DFT results

intermetallic Ta₃Cu₂ (I4/mmm) / DFT (PBEsol) / volume: 15.3 Å³ per atom
In₂AlB₂As₅ (Cm) / DFT (PBEsol) (remark: doubtful: the gap is so narrow that the bands may be inverted) / mean electron effective mass: 0.17 electron masses
Cs3KPt2H4 (P-4m2) / DFT (PBEsol) / mean electron effective mass: 0.67 electron masses
HfPt8 (I4/mmm) / DFT (PBEsol) / elastic constant C33: 361.6 GPa / elastic constant C44: 124.0 GPa / Poisson's ratio (Hill average): 0.339 / longitudinal speed of sound in a polycrystal: 4.385 km/s / transverse speed of sound in a polycrystal: 2.163 km/s / elastic Debye temperature: 290.8 K
potassium scandium bismuth telluride K₂ScBiTe₄ (P2/m) / DD-r²SCANH / calculated band gap: 2.37 eV
InAl₂P₂Bi (I-4m2) / PET-OMat-S (machine-learned potential) / lowest optical phonon at the zone centre (negative if imaginary): 57.62 cm⁻¹
MgCdTe2 (Pmn21) / DFT (r2SCAN) / formation energy: -0.81 eV per atom
potassium zinc fluoride K₃ZnF₆ (P-1), +3% biaxial strain in the (001) plane / DFT (LDA) (remark: doubtful: a missing or small moment may come from starting with too little spin, or none) / density of states within about 0.2 eV of the Fermi level: 0.991 states/eV per atom
AgCNS (Pnnm) / DFT (r2SCAN) (remark: without LO-TO splitting) / highest zone-center phonon frequency: 2178 cm⁻¹ [observed: AgCNS (C2/c): highest zone-centre phonon = 2150 cm⁻¹ (powder, Raman)]
SrAg2AlGe (C2) / DFT (PBEsol) / density of states within about 0.4 eV of the Fermi level: 0.384 states/eV per atom / highest zone-centre vibration of the computed cell: 263.4 cm⁻¹
MgCd3S2Se2 (R3m) / hybrid DFT (HSE06) / calculated smallest direct gap: 1.296 eV
ZnAlSbTe (R3m), -1% uniaxial strain along [1-100] / DFT (r2SCAN) / mean transverse strain: 0.258 %
strontium iron cobalt silicide SrFeCoSi₂ (I-4m2), +2.25% biaxial strain in the (001) plane, other dimensions held / hybrid DFT (HSE06) / calculated band gap: 0.00 eV
CsK₂OBr (P4/mmm) / DFT (PBEsol) (remark: doubtful) / hole mass (harmonic mean over directions): 0.735 m_e
CaRuZn (Imma) / PET-OMAD-S (machine-learned potential) / bulk modulus: 100 GPa
Ba₃BN₃ (P4/mmm) / DFT (r2SCAN) / volume: 21.1 Å³ per atom
barium calcium hydride Ba₂CaH₆ (Fm-3m) / hybrid DFT (HSE06) / volume: 17.0 Å³ per atom
Sr2Sb2O7 (Imma), -0.8% biaxial strain in the (001) plane / DFT (PBEsol) / static dielectric constant: 14.9
SrOCl (C2/m) / HSE06+BSE / binding energy of the lowest direct exciton: 2.982 eV
magnesium lanthanum hafnium oxide MgLa₂HfO₆ (R3) / rMGGAC / mean electron effective mass: 2.03 electron masses
cesium zinc phosphide CsZnP (P6₃/mmc) / GW (G₀W₀@r²SCAN) / calculated band gap: 1.26 eV
intermetallic Hg₂Cu₃ (C2/m) / DFT (PBEsol) / density: 13.12 g/cm³ / mean distance to the nearest neighbour: 2.593 Å / lattice constant a: 9.506 Å / lattice constant b: 2.909 Å / lattice constant c: 7.011 Å / β of the conventional cell: 129.4 °
Cd3Hg2S5 (R3m) / PBEsol+D3 / volume: 24.5 Å³ per atom
NbZnLaPbO₆ (R3) / hybrid DFT (HSE06) / calculated smallest direct gap: 4.494 eV / hole mass (harmonic mean over directions): 1.880 m_e / shear modulus (Hill average): 44.96 GPa / Young's modulus (Hill average): 118.1 GPa / Poisson's ratio (Hill average): 0.314 / longitudinal speed of sound in a polycrystal: 4.675 km/s
yttrium zirconium arsenide YZrAs₂ (R-3m) / r²SCAN+SOC / volume: 22.2 Å³ per atom
Sn₂HfS₅Se (Cm), -1.5% uniaxial strain along [001] / HSE06+D3(BJ) / calculated band gap: 1.35 eV
Bi₂O₂S (P-3m1), +1% biaxial strain in the (0001) plane / DFT (PBEsol) / lowest optical phonon at the zone centre (negative if imaginary): 69.34 cm⁻¹
intermetallic MnRuAuAl (F-43m) / hybrid DFT (HSE06) / calculated band gap: 0.00 eV
Sr2Ca4GeO8 (I4/mmm) / r²SCAN+D3(BJ)-ATM / hole mass (harmonic mean over directions): 1.133 m_e
ordered MgSe₀.₇₅Te₀.₂₅ (R3m) / DFT (PBEsol) / formation energy: -1.10 eV per atom
chromium copper telluride CrCuTe₄ (P2/m), +1.5% biaxial strain in the (100) plane / DFT (LDA) / net magnetic moment: 0.44 μB per atom
As₂Se₃ (R-3m), +3.6% biaxial strain in the (0001) plane / HSE06+D3 / strain normal to the (0001) plane: -3.538 %